orthorhombic Co₂C [Pnnm, No. 58], (1 1 0) facet, 12.2 Å thick film; SevenNet-0 (machine-learned potential); surface energy per unit area 1.5 J/m²
orthorhombic Ti₂NbSi₆ [C222, No. 21], (0 0 1) facet, 13.1 Å thick film; r2SCAN+D3(BJ); surface energy per unit area 2.5 J/m²
Cu2ZnI4 [I-42m], (101) surface, 15.9 Å film; PET-MAD-S 1.6 (machine-learned potential); surface energy per unit area 0.1 J/m²
YScInN3 [P4/nmm], (001) surface, 13.9 Å film; TASK; conduction band minimum below the vacuum level 1.4 eV
tetragonal Mg₂SiO₄ [I4₁/amd, No. 141], As(Mg) center, 1 out of 8; PBEsol; total magnetization of the cell 0.998 μ_B; highest spin moment of any atom 0.307 μ_B
tetragonal Hf₂CuIn [I4/mmm, No. 139], (1 0 0) facet, 11.0 Å thick film; r2SCAN; average nearest-neighbour interatomic distance 2.802 Å; slab thickness d between the centres of the outermost atoms 8.994 Å; shortest nearest-neighbor distance 2.685 Å
trigonal MgZn₃Te₄ [P3m1, No. 156]; HSE06; computed E_gap 2.2 eV [lab value: MgZn3Te4 (alloy, F-43m): band gap = 2.4 eV (UV-vis-NIR transmittance)]
tetragonal LaAl₃Si [I4mm, No. 107], neutral Vac(La) center, 25-atom supercell, referenced to the pure elements; HSE06 (remark: doubtful: it includes the strain energy of another functional's geometry); defect formation enthalpy ΔH_f 3.3 eV
trigonal Zr₂SeTe₃ [P3̄m1, No. 164], free-standing 2D crystal, 1 layer thick; HISS (remark: doubtful); computed E_g^dir 0.313 eV
hexagonal Mn₅Si [P6̄2m, No. 189], (101̄0) facet, 3.7 Å thick film; r2SCAN (remark: doubtful: the cell isn't fully relaxed); magnetic moment 3.4 μB per atom
Co [P6/mmm], (0001) surface, 8.8 Å film; r2SCAN; surface energy per unit area 2.7 J/m² [lab value: Co (phase not stated): mean surface energy = 2.282 J/m² (high temperature, printed temperature unit doubtful)]
orthorhombic SnCSi₆ [I2₁2₁2₁, No. 24]; LDA; average DOS within approximately ±0.4 eV of the Fermi level 0.081 states/eV per atom